Simulation summary

Ga2TeS (space group P63mc), at 2 GPa by DFT (LDA) -> V/N 23.5 Å³/atom
Hg2GaAl (space group C2/m) by DFT (r2SCAN) -> ρ 9.997 g/cm³, ⟨dNN⟩ 2.833 angstrom, cell parameter a 8.451 angstrom, lattice parameter b 3.446 angstrom, lattice constant c 5.846 angstrom, β (conventional cell) 103.7 degrees
CuGa3As2Se2 (space group P-4m2) by DFT (PBEsol) -> G_VRH 34.74 GPa, Young's modulus (Voigt–Reuss–Hill average) 89.21 GPa, single-crystal elastic constant C11 121.9 GPa, single-crystal elastic constant C12 31.62 GPa, single-crystal elastic constant C13 53.30 GPa, single-crystal elastic constant C33 98.96 GPa
PdMn3B2 (space group Fmm2) by DFT (r2SCAN) -> lowest zone-center optical phonon frequency (negative if imaginary) -190.2 1/cm
TiNb2Si6 (space group C222) by DFT (PBEsol) (remark: without LO-TO splitting) -> top zone-centre optical mode 407 1/cm
tungsten trioxide (space group P-421m), -0.75% biaxial strain in the (001) plane by B3LYP -> calculated lowest direct bandgap 2.711 eV; vs observed: unstrained WO3 (P21/c): smallest direct gap 3.5 eV (direct optical gap, photoelectrochemical)
SrAuAg (space group P-1) by hybrid DFT (HSE06) -> calculated band gap Eg 0.00 eV
TaMoW3 (space group I4mm) by SevenNet-l3i5 (machine-learned potential) -> V/N 16.4 Å³/atom
zircon-type scandium vanadate by DFT (r2SCAN) -> V/N 11.7 Å³/atom; vs observed: volume 11.79 Å³/atom (296 K, diffraction)
CrSbF6 (space group R-3) by hybrid DFT (HSE06) -> lowest zone-center optical phonon frequency (negative if imaginary) 58.11 1/cm
V2AlO (space group P63/mmc) by DFT (PBEsol) -> room-temperature resistivity 48.1 μΩ cm
zinc-blende AlP (space group F-43m), +3.6% uniaxial strain along [111] by r2SCAN+D3(BJ)-ATM -> V/N 20.8 Å³/atom